When Ga2AlP3 (P3m1) is calculated with PBEsol, the CBM effective mass is 0.36 m_0.

When BaCaSn2O6 (Imm2) is calculated with PBE, the CBM effective mass is 0.33 m_0.

When wurtzite MgO is calculated with PBE+D3(BJ), the CBM effective mass is 0.35 m_0.

We ran AM05 on InScGaAlO6 (R3) and found that its CBM effective mass is 0.34 m_0.

When wurtzite InP (P63mc) (-2% biaxial strain in the (11-20) plane) is calculated with mBJ, the CBM effective mass is 0.17 m_0. In the lab, InP (P63mc) shows an electron mass of 0.078 m_e (nanostructure, along c, magneto-photoluminescence up to 29 T).

When ScTaO4 (Cmc21) (under 10 GPa) is calculated with PBEsol (remark: doubtful), the CBM effective mass is 1.75 m_0.

We ran PBEsol on MgGeSb2 (Pna21) ((001)-plane biaxial strain: -0.5%) and found that its CBM effective mass is 0.34 m_0.

We ran PBE+D3(BJ) on Zr4S5Se3 (Pm) and found that its CBM effective mass is 0.58 m_0.

When HfSi5N8 (I-4) is calculated with PBE, the CBM effective mass is 0.46 m_0.

When Pb2HgZnS4 (Cm) is calculated with LDA, the CBM effective mass is 0.20 m_0.

When MgZnO2 (Pmn21) (+2% biaxial (001) strain at constant perpendicular cell length) is calculated with PBEsol, the CBM effective mass is 0.26 m_0.

When Al2PAs (C2) is calculated with PBEsol, the CBM effective mass is 0.33 m_0.